MS2 gives Pt2VSe4Te2 [P-3m1, trigonal] (at 2 GPa) a magnetic moment per atom of 0.2 Bohr magnetons per atom.

PBE gives Mo5Nb2 [Fmmm, orthorhombic] a density of electronic states g(E) within roughly 0.2 eV on either side of the Fermi level of 0.535 states/eV per atom.

rev-vdW-DF2 predicts that Ta3LaO9 [C2/m, monoclinic] (-1% uniaxial strain along [010]) (remark: doubtful) has a directional harmonic mean hole mass ⟨1/m_h*⟩⁻¹ of 1.579 mₑ.

PBE gives HfZrS4 [P2/m] (+1% biaxial strain in the (100) plane) (remark: doubtful) an electron effective mass m* of 0.60 mₑ.

MACE-MPA-0+D3(BJ) (machine-learned potential) gives Sn5O6 [P21/c, monoclinic] (-1% uniaxial strain along [001]) a V/N of 18 Å³ per atom.

PBE predicts that SnGeSiN4 [Pm, monoclinic] (remark: doubtful) has a formation energy of -0.2 eV atom⁻¹.

MACE-MPA-0 (machine-learned potential) gives MoNi6Si6 [P6/mmm, hexagonal] (+2.4% biaxial strain in the (0001) plane, other dimensions held) a min. optical phonon freq. at Γ (imag. as negative) of -62.77 cm-1.

LDA predicts that PtRh [R-3m, rhombohedral] has a V/N of 14 Å³ per atom.

PBE predicts that NaTi2O3 [P-3m1] (-1.2% uniaxial strain along [11-20]) has a mean lateral strain ε_lat of 0.341 %.

vdW-DF-cx predicts that Se [P3121] has a bulk modulus K of 32 GPa. When Se (phase not stated) is measured, the bulk modulus is 9.1 GPa (measurement temperature between 1 and 300 K).

PBEsol gives TaZrSi2 [R-3m] (+1% biaxial strain in the (0001) plane) (remark: without LO-TO splitting) a maximum zone-center phonon frequency (no LO-TO splitting) of 371 cm-1.

PBEsol gives PbSrHfZrO6 [F-43m] a lattice constant a of 8.249 Å, a theoretical density of 7.816 g/cc and a mean NN distance of 2.232 Å.

PET-OMat-S (machine-learned potential) gives FeMnCaAs2 [I-4m2, tetragonal] a formation energy of -0.5 eV atom⁻¹.

LDA gives ZnSiN2 [P-6m2, hexagonal] (on the lattice of ZnGeN2) (remark: doubtful: it relaxed to a cell whose proportions differ from the given one's by over 8%) a density of electronic states g(E) within roughly 0.2 eV on either side of the Fermi level of 0.389 states/eV per atom.

PBE gives SnIn [Imma] (remark: doubtful: it includes the strain energy of another functional's geometry) an energy difference ΔE with respect to the C2/m ordered configuration of 4.590 meV per atom.

PBE0@PBE predicts that PbBr2 [Cmce, orthorhombic] (+3% biaxial strain in the (001) plane) has a calculated band gap of 4.0 eV. When unstrained PbBr2 (Pnma) is measured, the band gap is 4.1 eV (8 K, two-photon excitation spectroscopy).